Simulation summary

crystal  space group  system  functional  remark  result  measured
γ-TiCu  P4/nmm  at 1.5 GPa  DFT (PBEsol)  -  lattice constant a 3.067 Å; lattice constant c 5.817 Å; density 6.760 g/cm³; mean distance to the nearest neighbour 2.556 Å; shortest distance from Ti to its first shell of neighbours 2.596 Å; longest distance from Ti to its first shell of neighbours 3.115 Å  TiCu (amorphous) at ambient pressure: density = 6.25 g/cm³; TiCu (TiCu type (B11), P4/nmm) at ambient pressure: a = 3.11 Å (Ti-rich side)
Hf2Au  I4/mmm  +2.4% biaxial strain in the (001) plane, other dimensions held  r2SCAN meta-GGA  -  density of states within about 0.2 eV of the Fermi level 0.347 states/eV per atom; mean Fermi velocity 4.961 10⁵ m/s; Drude plasma energy (mean over directions) 3.583 eV; Drude plasma energy (in the basal plane) 3.878 eV; Drude plasma energy (along c) 2.904 eV; resistivity times mean free path, ρλ (mean over directions) 23.47 10⁻¹⁶ Ω m²  -
kotulskite (PdTe)  -  -  r2SCAN meta-GGA  -  resistivity times mean free path, ρλ (in the basal plane) 13.21 10⁻¹⁶ Ω m²; resistivity times mean free path, ρλ (along c) 7.362 10⁻¹⁶ Ω m²  -
B2 PdCu  Pm-3m  -1.5% biaxial strain in the (110) plane  DFT-LDA  doubtful  density of states within about 0.2 eV of the Fermi level 0.676 states/eV per atom  -
Pd  -  +1.2% uniaxial strain along [001]  r2SCAN meta-GGA  -  density of states within about 0.2 eV of the Fermi level 2.057 states/eV per atom; mean Fermi velocity 2.916 10⁵ m/s; Drude plasma energy (mean over directions) 7.248 eV; Drude plasma energy (in the basal plane) 7.244 eV; Drude plasma energy (along c) 7.255 eV; resistivity times mean free path, ρλ (mean over directions) 4.479 10⁻¹⁶ Ω m²  unstrained Pd (Fm-3m): plasma energy = 5.5 eV, plasma energy = 6.5 eV (crystalline, Drude range up to 0.16 eV, damping 0.16 eV, optical)
Ag  Fm-3m  -  r2SCAN meta-GGA  -  elastic constant C44 45.21 GPa; Drude plasma energy (mean over directions) 9.342 eV; resistivity times mean free path, ρλ (mean over directions) 8.495 10⁻¹⁶ Ω m²; Poisson's ratio (Hill average) 0.369; longitudinal speed of sound in a polycrystal 3.712 km/s; transverse speed of sound in a polycrystal 1.689 km/s  C44 = 46 GPa (cubic, single crystal, 298 K), plasma energy = 9.2 eV (optical constants), Poisson's ratio = 0.37 (polycrystal, 295 K), longitudinal speed of sound = 3.65 km/s (isotropic), transverse speed of sound = 1640 m/s
zinc-blende AlP  -  +1.5% biaxial strain in the (001) plane  LDA (VWN)  -  hole mass (harmonic mean over directions) 0.331 m_e  -
YGa2  P6/mmm  -  PET-OMat-S (machine-learned potential)  -  volume 21.1 Å³ per atom  volume = 21.05 Å³/atom (diffraction)
Ti2VC3  I4/mmm  -  r2SCAN meta-GGA  -  density of states within about 0.2 eV of the Fermi level 0.334 states/eV per atom  -
antifluorite Li2S  -  +3% shear strain between [110] and [001]  PBEsol on HSE06 bands + SOC  -  electron mobility at 300 K (mean over directions) 127.0 cm²/(V s)  -
SrCa3O4  Pm-3m  -  PET-OMAD-S (machine-learned potential)  -  bulk modulus 105 GPa  -
TaNb2N3  P-6m2  -  DFT (PBE)  doubtful: it includes the strain energy of another functional's geometry  energy of formation -1.15 eV per atom  -
NaBiTe2  R-3m  -  PET-OMat-S (machine-learned potential)  -  mean lattice thermal conductivity at 300 K 0.866 W/(m K); lattice thermal conductivity across the c axis at 300 K 1.009 W/(m K); lattice thermal conductivity along the c axis at 300 K 0.581 W/(m K); mean lattice thermal conductivity at 300 K with a single isotope of each element 0.869 W/(m K)  NaBiTe2 (alloy, Fm-3m): thermal conductivity = 0.64 W/(m K) (300 K)
half-Heusler LiZnAs  F-43m  at 4 GPa  r2SCAN+rVV10  -  calculated band gap 1.27 eV  LiZnAs (F-43m) at ambient pressure: band gap = 1.51 eV
baddeleyite-type TiO2  P21/c  -  DFT (PBEsol)  -  elastic Debye temperature 735.8 K  TiO2 (phase not stated): Debye temperature = 760 K (limit as T approaches 0 K)
InAl2NAs2  I-4m2  +1% biaxial strain in the (001) plane  DFT (PBE)  -  volume 19.9 Å³ per atom  -
B2 MgAu  -  -1.6% uniaxial strain along [001]  DFT (PBEsol)  -  density of states within about 0.2 eV of the Fermi level 0.272 states/eV per atom; mean Fermi velocity 13.07 10⁵ m/s; Drude plasma energy (mean over directions) 8.837 eV; Drude plasma energy (in the basal plane) 8.849 eV; Drude plasma energy (along c) 8.812 eV; resistivity times mean free path, ρλ (mean over directions) 8.691 10⁻¹⁶ Ω m²  -
GeSi3  R3m  -  DFT (PBEsol)  -  hole mass (harmonic mean over directions) 0.186 m_e; shear modulus (Hill average) 59.71 GPa; Young's modulus (Hill average) 145.9 GPa; elastic constant C11 175.1 GPa; elastic constant C12 48.61 GPa  -
GaB2N2P  I-4m2  -  MACE-MPA-0 (machine-learned potential)  -  lowest optical phonon at the zone centre (negative if imaginary) 170.8 cm⁻¹  -
InAlP2  R-3m  -  DFT (PBE)  -  volume 19.0 Å³ per atom  -
BN  F-43m  +2.4% uniaxial strain along [001]  PET-OMat-S (machine-learned potential)  -  volume 6.0 Å³ per atom  unstrained BN (F-43m): volume = 5.91 Å³/atom (diffraction)
AlTiCN  P3m1  -  PET-MAD-S 1.6 (machine-learned potential)  -  volume 11.1 Å³ per atom  -
AgCuAl3  P3m1  -  EAM (force field)  -  lowest optical phonon at the zone centre (negative if imaginary) 83.91 cm⁻¹  -
hcp Ru  P63/mmc  at 3 GPa  EAM (force field)  -  volume 13.5 Å³ per atom  Ru (P63/mmc) at ambient pressure: volume = 13.57 Å³/atom (diffraction)